## Mg₂Sn₅GeO₈ (Pm)
DFT (PBEsol) results
m_e*: 0.36 mₑ

## TiWO₅ (Pmn2₁), (100) face, 7.6 Å thin film
r2SCAN meta-GGA results
electron affinity (EA): 4.7 eV

## Li6TeO6 (R-3), (10-11) surface, 5.0 Å film
HSE06@PBE results
calculated energy gap: 4.3 eV

## TaMoS₂Se₂ (P6̄m2), V_Ta[0] center, -3% biaxial epitaxial strain on (0001) (ordered-phase indexing), 24-atom simulation cell, elemental phases as reference
DFT (PBE) results
remark: doubtful: it includes the strain energy of another functional's geometry
formation energy: 2.6 eV

## Ag2SiTeO6 (R3), Bi substituting for Si, 1 in 4
DFT (PBE) results
calculated largest spacing between adjacent energy levels near the Fermi level: 0.854 eV
calculated ε(lowest unoccupied) − ε(highest occupied): 0.000 eV

## GeSi₂ (P3m1)
GFN1-xTB (tight binding) results
calculated largest spacing between adjacent energy levels near the Fermi level: 0.295 eV
calculated ε(lowest unoccupied) − ε(highest occupied): 0.295 eV

## Al₂GaAs₃ (Imm2)
PBE+D3 results
calculated energy gap: 1.4 eV

## bronze-phase TiO₂, (001) face, 6.3 Å thin film
DFT (PBEsol) results
mean distance to the closest neighbouring atom: 1.853 Å
geometric slab thickness excluding atomic radii: 4.604 Å
shortest interatomic distance: 1.790 Å

## hcp Co
DFT (PBE) results
remark: doubtful
average v_F: 3.360 10⁵ m/s

## TaW, (100)-oriented slab, thickness ≈ 8 Å, Mo substituted for the outermost Ta
DFT (PBEsol) results
near-Fermi-level density of states (DOS, window half-width ≈ 0.2 eV): 1.210 states/eV per atom

## Pt2Mo-type VNi₂ (Immm)
DFT (PBEsol) results
unit cell dimension a: 2.495 Å
b-axis lattice constant: 3.521 Å
c: 7.503 Å
D_calc: 8.479 g/cm^3
mean distance to the closest neighbouring atom: 2.487 Å
shortest interatomic distance: 2.485 Å
experiment: a = 2.559, b = 3.549, c = 7.641 Å (diffraction, on the paper's own axes)

## AuBe (P213), (001) surface, 11.6 Å film
r2SCAN meta-GGA results
surface energy per unit area: 1.1 J/m²